{"compound": "cubic lithium antimonide", "system": "-1% [111] uniaxial strain", "method": "PBEsol", "computed band gap [eV]": 0.7, "experiment": "unstrained Li3Sb (β, Fm-3m): band gap = 1.25 eV"}
{"compound": "In3ScN4", "space_group": "Pm-3m, No. 221", "method": "PBEsol", "density [g/cm³]": 7.532, "mean distance to the nearest neighbour [Å]": 2.307, "lattice constant a [Å]": 4.614, "mean distance from Sc to its 6 nearest neighbours [Å]": 2.307, "mean distance from In to its 6 nearest neighbours [Å]": 2.307}
{"compound": "barium hexafluorosilicate", "space_group": "R-3m, No. 166", "method": "r²SCAN", "shear modulus (Hill average) [GPa]": 29.67, "Young's modulus (Hill average) [GPa]": 77.18, "elastic constant C11 [GPa]": 115.4, "elastic constant C12 [GPa]": 44.30, "elastic constant C13 [GPa]": 30.60}
{"compound": "Ca2As", "space_group": "I4/mmm, No. 139", "method": "PBEsol", "elastic constant C44 [GPa]": 29.69, "Poisson's ratio (Hill average)": 0.184, "longitudinal speed of sound in a polycrystal [km/s]": 5.090, "transverse speed of sound in a polycrystal [km/s]": 3.167, "elastic Debye temperature [K]": 349.0}
{"compound": "RuMoNbTi", "space_group": "F-43m, No. 216", "method": "PBEsol", "bulk modulus [GPa]": 229}
{"compound": "MgCdTe2", "space_group": "R3m, No. 160", "method": "PET-OMAD-S (machine-learned potential)", "volume [Å³ per atom]": 34}
{"compound": "vanadium(II) fluoride", "space_group": "Fm-3m, No. 225", "method": "PBEsol", "magnetic moment [μB per atom]": 1.0}
{"compound": "c-boron phosphide", "system": "(001) in-plane biaxial strain of +2.4%", "method": "PET-OMat-S (machine-learned potential)", "energy relative to the unstrained cell [meV/atom]": 14.00, "mean in-plane stress, positive in tension [GPa]": 7.757}
{"compound": "β-silicon carbide", "system": "+1.2% [110] uniaxial strain", "method": "MS2", "remark": "doubtful: the result may have an error that comes from the set-up or the analysis", "electron effective mass [electron masses]": 0.30, "experiment": "unstrained SiC (zincblende, F-43m): electron mass = 0.31 m_e"}
{"compound": "rubidium bromide", "space_group": "Fm-3m, No. 225", "system": "fixed KBr cell", "method": "r²SCAN", "remark": "without LO-TO splitting", "highest zone-center phonon [cm⁻¹]": 120, "experiment": "RbBr (Fm-3m): highest zone-centre phonon = 88 cm⁻¹ (film, far-infrared transmission)"}
{"compound": "magnesium germanium phosphide", "space_group": "R-3m, No. 166", "method": "PBE", "remark": "doubtful: it includes the strain energy of another functional's geometry", "formation energy [eV per atom]": -0.1}
{"compound": "ceria (CeO2)", "space_group": "Fm-3m, No. 225", "system": "(001) in-plane biaxial strain of -0.75%", "method": "PBEsol", "remark": "doubtful", "hole mass (harmonic mean over directions) [m_e]": 1.336}
{"compound": "δ′-niobium nitride", "space_group": "P6_3/mmc, No. 194", "system": "P = 8 GPa", "method": "RPBE", "volume [Å³ per atom]": 11, "experiment": "NbN (P63/mmc) at ambient pressure: volume = 10.55 Å³/atom (diffraction)"}
{"compound": "B2 CdAg", "method": "PBEsol", "density [g/cm³]": 10.10, "mean distance to the nearest neighbour [Å]": 2.865, "lattice constant a [Å]": 3.308, "mean distance from the Ag site to its 8 nearest neighbours [Å]": 2.865, "experiment": "a = 3.325 Å (B2 (CsCl type))"}
{"compound": "Ru3NbTi2", "space_group": "P4/mmm, No. 123", "method": "PBE", "density of states within about 0.2 eV of the Fermi level [states/eV per atom]": 0.543}
{"compound": "rhodium", "method": "LDA", "density of states within about 0.4 eV of the Fermi level [states/eV per atom]": 1.344}